Calculated properties

AlAgSiS₄ (space group I-4, #82), (001) plane strained biaxially by +1%, remaining dimensions unchanged | N12 | static permittivity: 7
ordered Na₀.₇₅Li₀.₂₅HS (space group P1, #1), at the lattice parameters of Na₃LiH₄Se₄ | PBEsol | static permittivity: 6
Rb₂PoCl₆ (space group I4/m, #87) | LDA | volume: 28 Å³ per atom
PdHfTe₄ (space group P-3m1, #164) | PBEsol | elastic constant C33: 47.65 GPa | elastic constant C44: 20.40 GPa | resistivity times mean free path, ρλ (mean over directions): 34.53 10⁻¹⁶ Ω m² | resistivity times mean free path, ρλ (in the basal plane): 28.39 10⁻¹⁶ Ω m² | resistivity times mean free path, ρλ (along c): 60.88 10⁻¹⁶ Ω m² | Poisson's ratio (Hill average): 0.250
titanite-type CaGe₂O₅ (space group C2/c, #15), [010] axis strained uniaxially by -2% | rigid-ion Morse (force field) | energy relative to the unstrained cell: 3.329 meV/atom | uniaxial stress, positive in tension: -4.430 GPa
Al₃PAs₂ (space group Imm2, #44), +3% biaxial strain parallel to (001) | GFN1-xTB (tight binding) | energy relative to the unstrained cell: 9.562 meV/atom | mean in-plane stress, positive in tension: 2.264 GPa
wurtzite InSb | HSE12 | volume: 35 Å³ per atom [experiment: InSb (F-43m): volume = 34.12 Å³/atom (diffraction)]
Rh₄Sb₃AsSe₄ (space group R3, #146) | optB86b-vdW (remark: doubtful: it includes the strain energy of another functional's geometry) | energy of formation: -0.5 eV per atom
SeF₆ (space group Im-3m, #229), 8 GPa | CHGNet 0.3.0+D3(BJ) (machine-learned potential) | volume: 13 Å³ per atom
PdAgO2 (space group R-3m) | r²SCAN | computed band gap: 0.0 eV
RhNbGe (space group F-43m, #216) | PBEsol | mean electron mass: 0.20 electron masses
Sn₂LaNaO₆ (space group R3, #146), at the lattice parameters of NaLaTi₂O₆ | HSE06 | computed smallest direct gap: 5.427 eV